Computed values

ordered K2LiAs0.5Sb0.5 (Amm2) / PET-OMat-S (machine-learned potential) / E_f -0.47 eV atom⁻¹
SrZrO3 (Pnma), Bi substituting for Zr, 1 in 8 / GGA-PBEsol (remark: doubtful) / net μ_spin per cell 0.109 μ_B / maximum local spin moment 0.017 μ_B
Au2Ag3Zn6, (001) film, about 10 Å thick (on the ordered crystal's own axes), with Cu for the outermost Au / GGA-PBEsol / calculated energy gap 0.00 eV
Mg2CdZn2Se5 (I-4m2), (100) surface, 4.1 Å film / HISS / ionization potential (IP) 6.73 eV
MgYPd (P-62m), (10-10) surface, 19.2 Å film / r2SCAN+D3(BJ)-ATM / electron work function 3.09 eV
MnFe3PtNi3(010) slab (Imm2), 9.0 Å slab / GGA-PBEsol / electron work function 4.73 eV
CaCuSn(10-10) slab (P-62m), 19.1 Å slab / r2SCAN meta-GGA / E_surf 0.96 J m⁻²
Sr3PtGa3Ge2 (P-62m) / GGA-PBEsol / cell volume per atom 22.1 Å³ per atom
LaRh2 (P63/mmc) / r2SCAN meta-GGA / cell volume per atom 18.8 Å³ per atom [measured: LaRh2 (Fd-3m): volume 18.49 Å³/atom (diffraction)]
Pt8Ga(100) slab (I4/mmm), 8.3 Å slab / GGA-PBEsol / electronic density of states near the Fermi level (within about 0.2 eV) 1.249 states/eV per atom
karrooite (magnesium dititanate) (Cmcm), Sb substitutional on Ti (Sb(Ti)), substitution level 1/12 / r2SCAN meta-GGA / net μ_spin per cell 1 μ_B / maximum local spin moment 0.161 μ_B
Y3NiSn5(10-10) slab (P-62m), 13.3 Å slab / GGA-PBEsol / electronic density of states near the Fermi level (within about 0.2 eV) 0.549 states/eV per atom
Ca5Mg (P4/mmm), neutral Mg vacancy, 24-atom cell / HSE12s / electronic density of states near the Fermi level (within about 0.4 eV) 0.884 states/eV per atom
VIrAl2 (Fm-3m) / MACE-MPA-0 (machine-learned potential) / cell volume per atom 13.7 Å³ per atom
ZrCuSi(001) slab (Pnma), 3.6 Å slab / r2SCAN+SOC / electronic density of states near the Fermi level (within about 0.2 eV) 0.708 states/eV per atom
LiFePO4 (Cmcm), neutral P-on-Li antisite, 28-atom cell / TM / net μ_spin per cell 16 μ_B / maximum local spin moment 3.614 μ_B
B4AlSbP2As2 (Imm2) / SCAN / electronic density of states near the Fermi level (within about 0.4 eV) 0.114 states/eV per atom
ordered Zr0.75Ti0.25N (P-1), neutral Ti-site vacancy (V(Ti)), supercell size: 32 atoms, reference: pure elements / HSE06 hybrid DFT (remark: doubtful: it includes the strain energy of another functional's geometry) / formation energy E_f 2.44 eV
Fe2Co3Pt (P4/mmm), neutral Co-site vacancy (V(Co)) (14-fold site), 24 atoms/cell / r2SCAN meta-GGA / electronic density of states near the Fermi level (within about 0.4 eV) 0.527 states/eV per atom / spin polarisation in the vicinity of the Fermi level -53.25 % / net μ_spin per cell 45.45 μ_B / maximum local spin moment 3.062 μ_B
RhPd12Ag3 (P4/mmm) / r2SCAN meta-GGA / maximum local spin moment 1.359 μ_B
Sr5Pb3F (Fmmm), Sb substitutional on Pb (Sb(Pb)) (9-fold site), substitution level 1/12 / vdW-DF3-opt2 / electronic density of states near the Fermi level (within about 0.4 eV) 0.549 states/eV per atom
Sr2PtPd3 (R-3m), Ga substitutional on Pt (Ga(Pt)), substitution level 1/4 / SevenNet-l3i5 (machine-learned potential) / energy of substitution 0.02 eV
MnPt5P (P4/mmm) / PBEsol+DMFT / largest local d moment surviving at long times in the paramagnet 4.118 μ_B / largest instantaneous d-shell magnetic moment 4.202 μ_B
Y5Bi4S(110) slab (I4/m), 6.8 Å slab / GGA-PBEsol / E_surf 0.86 J m⁻²